Compound & Symmetry & System & Theory & Remark & Result & expt. \\
\hline
MgP$_2$ & Pna2$_1$ & - & r²SCAN+rVV10 & - & ΔE$_f$ -0.46 eV per atom & - \\
K$_2$BaO$_2$ & P$\bar{3}$m1 & (0001) slab & r²SCAN+rVV10 & - & ionisation energy 1.52 eV & - \\
AlSe & P6$_3$/mmc & - & HSE06+D3 & - & ΔE$_f$ -0.78 eV per atom & - \\
Cd$_2$TeO$_5$ & C2/c & - & PBE0 & - & cell volume per atom 12.9 Å³ per atom & - \\
Cu$_2$MgSnTe$_4$ & I$\bar{4}$2m & - & an independent-particle absorption spectrum (r²SCAN+rVV10, shifted to HSE06's gap) & - & calculated offset of the absorption edge above E$_g$ 0.03 eV; birefringence at a wavelength of 589 nm 0.298; real refractive index (589 nm) 2.87 & - \\
TaVC & P3m1 & - & r²SCAN+rVV10 & - & net magnetic moment μ 0.00 Bohr magnetons per atom & - \\
Zr$_3$TiN$_4$ & P$\bar{3}$m1 & - & r²SCAN & - & net magnetic moment μ 0.00 Bohr magnetons per atom & - \\
ZrNb$_2$C$_3$ & P$\bar{3}$m1 & - & anisotropic Eliashberg theory in r²SCAN & - & superconducting transition temperature from anisotropic Eliashberg theory with the r2SCAN functional 8.4 K & - \\
Ba$_3$Sc$_4$O$_9$ & R$\bar{3}$m & - & r²SCAN0 & without LO-TO splitting & highest phonon wavenumber at q = 0 (without LO–TO splitting) 753 1/cm & - \\
AcPtGe$_3$ & I4mm & - & Ziman's formula (on r²SCAN's electron-phonon coupling, with PBEsol's spin-orbit correction) & - & r2SCAN phonon-limited temperature coefficient of resistivity α at room temperature with any correction for spin-orbit coupling 0.355 % per K & - \\
FeB$_2$ & Pnma & - & r²SCAN's bands fitted to HSE06's (with spin-orbit coupling) & - & E$_{CBM}$ − E$_{VBM}$ of the bands used (HSE06+SOC) 1.17 eV & - \\
HfPt$_4$Zn$_3$ & Pmma & - & r²SCAN & - & ΔE$_f$ -0.80 eV per atom & - \\
chalcopyrite ZnSiAs$_2$ & - & - & r²SCAN+rVV10 & - & B$_0$ 80 GPa & - \\
ilmenite-type MgGeO$_3$ & R$\bar{3}$ & spin-restricted & r²SCAN & - & cell volume per atom 9.7 Å³ per atom & MgGeO3 (R-3): volume 9.67 Å³/atom (diffraction) \\
Fe$_8$Al$_3$ & R$\bar{3}$m & - & r²SCAN & - & ΔE$_f$ -0.14 eV per atom & - \\
BaLa$_2$Ru & R$\bar{3}$m & - & r²SCAN & - & B$_0$ 21 GPa & - \\